First-principles data

Compound, Symmetry, Case, Theory, Remark, Cell volume per atom [A^3/atom], experiment
Rb2KCu3Bi2, R-3m, -, MACE-MPA-0 (machine-learned potential), -, 32.5, -
Pb4STe3, #123, +1% uniaxial strain along [001], optPBE-vdW, -, 34.3, -
Pt2Al3, P-3m1, +1% uniaxial strain along [11-20], r2SCAN, -, 16.0, -
VClBr3, Pmn21, at 0.5 GPa, r²SCAN+D3(BJ), -, 30.5, -
β-ZrSi, Cmcm, -, PBEsol, -, 17.2, volume = 17.49 Å³/atom (diffraction)
Ni3Pt4Mo, #139, at 6 GPa, EAM (force field), -, 13.0, -
C15 ZrCr2, Fd-3m, +1.5% biaxial strain in the (111) plane, PET-OMAD-S (machine-learned potential), -, 14.7, unstrained ZrCr2 (Fd-3m): volume = 15.65 Å³/atom (diffraction)
Fe6Ga2N, P4/mmm, -, PBEsol, -, 10.7, -
Cs2Cd2AsBi, #99, -, PBEsol, -, 33.9, -
Zn4IrCr, #12, -, PBEsol, not the ground state, 13.4, -
BiGaTe3, R3m, -, PET-OMAD-S (machine-learned potential), -, 28.8, -
Ti2FeAuCo2Al2, P-4m2, +0.75% biaxial strain in the (001) plane, SevenNet-l3i5 (machine-learned potential), doubtful: it relaxed to a cell whose proportions differ from the given one's by over 8%, 13.4, -
C5BCl2MnO5, #43, at 3 GPa, optB88-vdW, -, 13.8, "C5BCl2MnO5 (Fdd2) at ambient pressure: volume = 17.30 Å³/atom (173 K, diffraction)"
MoTaS2Se2, #160, -, rev-vdW-DF2, -, 19.7, -
Co3AgCu4, Pmm2, -, SevenNet-l3i5 (machine-learned potential), -, 12.3, -
BaLiSbICl5, #1, -, r2SCAN, -, 30.9, -